First-principles data

With DFT-r2SCAN, we obtain for La2Co3RuGe4 [P-4m2] a K0 of 113 GPa.
Calculations on ZnRh9Nb2 [P4/mmm] with DFT-r2SCAN yield a mean net atomic charge of Nb from Bader analysis of 1.52 e, a mean net atomic charge of Rh from Bader analysis of -0.39 e and a mean net atomic charge of Zn from Bader analysis of 0.49 e.
Calculations on Y6BiAs4 [Cmcm] with r²SCAN+rVV10 yield a Vzz at the Bi nucleus of -26.3 ×10²¹ V/m², an EFG asymmetry parameter η at the Bi site of 0.76, a Bi quadrupolar coupling magnitude of 269 MHz and a Bi NQR frequency ν_NQR (highest line) of 42.6 MHz.
Calculations on C12H18 [R-3] with r²SCAN+rVV10 yield a volume per atom of 7.6 Å³ per atom.
With r²SCAN+rVV10, we obtain for Cs4H2IBr [P2/m] a valence-band separation Ev1 − Ev2 of 0.13 eV.
With DFT-r2SCAN, we obtain for FeCo4 [I4/mmm] a mean net atomic charge of Fe from Bader analysis of 0.26 e and a mean net atomic charge of Co from Bader analysis of -0.07 e.
Calculations on Fe3UB2 [P6/mmm] with DFT-r2SCAN yield a volume per atom of 10.9 Å³ per atom. In experiments on it, the volume is 11.04 Å³/atom (diffraction).
With DFT-r2SCAN, we obtain for NbRuRhPd [Pmmm] a reflectance at a wavelength of 450 nm of 65 %, a reflectance at a wavelength of 550 nm of 66 %, a reflectance at a wavelength of 633 nm of 67 % and a reflectance at a wavelength of 650 nm of 68 %.